First-principles data

| Crystal | Space group | Case | expt. | Theory | Remark | Maximum zone-center phonon frequency (no LO-TO splitting) [cm⁻¹] |
|---|---|---|---|---|---|---|
| AlB2P2As | I-4m2 | +1% uniaxial strain along [001] | - | DFT (PBEsol) | without LO-TO splitting | 691 |
| L12 Ni3Ge | - | at 12 GPa | - | DFT (r2SCAN) | without LO-TO splitting | 330 |
| rhombohedral Sc2InAlN4 | R3m | - | - | DFT (PBEsol) | without LO-TO splitting | 675 |
| cubic MgO (magnesia) | Fm-3m | - | highest zone-centre phonon 396 cm⁻¹ (rocksalt, single crystal, 300 K, infrared spectroscopic ellipsometry) | DFT (LDA) | without LO-TO splitting | 409 |
| rhombohedral germanium monotelluride | - | +3% biaxial strain in the (11-20) plane | unstrained GeTe (rhombohedral, R3m): highest zone-centre phonon 123 cm⁻¹ (A1 mode, Raman) | DFT (r2SCAN) | without LO-TO splitting | 163 |
| trigonal TiMoSi | P3m1 | - | - | DFT (PBEsol) | without LO-TO splitting | 421 |
| rhombohedral Al2NP | R3m | - | - | PBE+D3(BJ) | without LO-TO splitting | 646 |
| tetragonal Li2CN2 (lithium carbodiimide) | I4/mmm | +3.6% shear strain between [100] and [001] | unstrained Li2CN2 (I4/mmm): highest zone-centre phonon 2035 cm⁻¹ (powder, diffuse-reflectance FTIR) | DFT (PBEsol) | without LO-TO splitting | 2062 |
| tetragonal Ga3P2Sb | I-4m2 | - | Ga3P2Sb (alloy, F-43m): highest zone-centre phonon 335 cm⁻¹ (film, Raman scattering) | PET-OMAD-S (machine-learned potential) | without LO-TO splitting | 336 |
| cubic VRuSi | F-43m | - | - | DFT (PBEsol) | without LO-TO splitting | 292 |
| orthorhombic CuAl3 | Cmmm | - | - | DFT (PBEsol) | without LO-TO splitting | 400 |
| rock-salt TiC | Fm-3m | +3.38% shear strain between [110] and [001] | - | DFT (PBEsol) | without LO-TO splitting | 557 |